First-principles data

| Compound | Symmetry | Case | Theory | Cell volume per atom [Å^3/atom] | experiment |
|---|---|---|---|---|---|
| Hf$_2$GaP | P6$_3$/mmc, #194 | - | LAK | 19 | - |
| Cs$_3$Au$_3$P$_2$ | R$\bar{3}$m, #166 | ε_[11$\bar{2}$0] = +2.25%, uniaxial | r2SCAN | 33 | - |
| Sr2YAuO6 | Fm-3m | - | MACE-MPA-0 (machine-learned potential) | 15 | - |
| CdAl$_4$N$_4$Te | R3m, #160 | - | mBEEF | 15 | - |
| PdNi$_2$InSb | P3m1, #156 | - | PBEsol | 16 | - |
| orthorhombic KNbO$_3$ | - | under biaxial strain of -2.4% in the (001) plane | MACE-MPA-0 (machine-learned potential) | 13 | unstrained KNbO3 (Amm2): volume 12.94 Å³/atom (diffraction) |
| MgAuF4 | P21/c | - | PBEsol | 13 | - |
| Na3Ba3AsSb2 | P-62m | - | LDA | 32 | - |
| WNi$_4$ | I4/m, #87 | ε_[110] = -1.2%, uniaxial | HSE06 | 11 | unstrained WNi4 (I4/m): volume 11.67 Å³/atom (diffraction) |
| CuGaBr$_4$ | C2, #5 | - | TM | 27 | - |
| Zr$_4$Sc$_2$C$_3$ | C2/m, #12 | - | LDA | 17 | - |
| PtPd$_3$ | P$\bar{6}$m2, #187 | - | PET-OMAD-S (machine-learned potential) | 15 | - |